Crystal & Space group & Case & Theory & Calculated band gap [eV] & observed \\
\hline
InAl2N3 & Cc & cell parameters taken from GaAl2N3 & r2SCAN & 3.00 & - \\
gamma-copper iodide & F-43m & - & GW (G₀W₀@HSE06) & 2.71 & band gap = 3.0 eV \\
LuHOSe & P2_1/m & - & r2SCAN & 2.59 & - \\
tetragonal BaO2 & I4/mmm & - & WC & 2.00 & - \\
MnFeIn2 & Fm-3m & - & PBEsol & 0.00 & - \\
WRu3 & Pm-3m & - & HISS+SOC & 0.00 & - \\
LiZrIrPb & F-43m & on the lattice of LiZrIrSn & PBEsol & 1.60 & - \\
PZT 50/50 (Pb2ZrTiO6) & Cm & -3% isotropic strain within the (010) plane & HSE06 & 3.45 & - \\
CsRbZn2P2 & P-3m1 & - & r2SCAN & 0.84 & - \\
Sc2GaAlN4 & P4/mmm & at a pressure of 1.5 GPa & HSE12 & 2.01 & - \\
gamma-TeO2 & P212121 & +4.5% shear strain between [010] and [001] & HSE06 & 4.24 & TeO2 (P41212): optical gap = 3.69 eV (from a Tauc plot for an indirect gap, at room temperature, by diffuse reflectance, on a powder) \\
V2MoRu & Fm-3m & - & HSE06 & 0.00 & - \\
magnesium cyanamide (MgCN2) & R-3m & - & LDA & 3.61 & - \\
KCuTe & P-6m2 & - & GW (G₀W₀@PBEsol) & 1.33 & - \\
Ga3AlAs2Bi2 & Pmm2 & cell parameters taken from Ga3AlAs2Sb2 & optB88-vdW & 0.00 & - \\
InMnGaF6 & P312 & - & evGW0@r²SCAN & 6.79 & - \\
TaCuZn2 & P4/mmm & - & HISS & 0.00 & - \\
In5GaAs6 & P-4m2 & cell parameters taken from In5GaP6 & B3PW91 & 1.37 & - \\
Mg2OS & I-42d & - & HSE06 & 3.70 & - \\
TiSi3C4 & P3m1 & uniaxial strain ε = +1.6% along [1-100] & M08-HX & 3.75 & - \\
L21 TiCu2Al & - & uniaxial strain ε = +3% along [110] & SCAN & 0.00 & - \\
HfZr2TiO8 & P-42m & +1% isotropic strain within the (100) plane & optPBE-vdW & 3.28 & - \\
ScCoIr2B2 & Cccm & +2% isotropic strain within the (010) plane & HSE06 & 0.00 & - \\
Ba2Au4AlGaGe2 & C222 & - & r2SCAN & 0.00 & - \\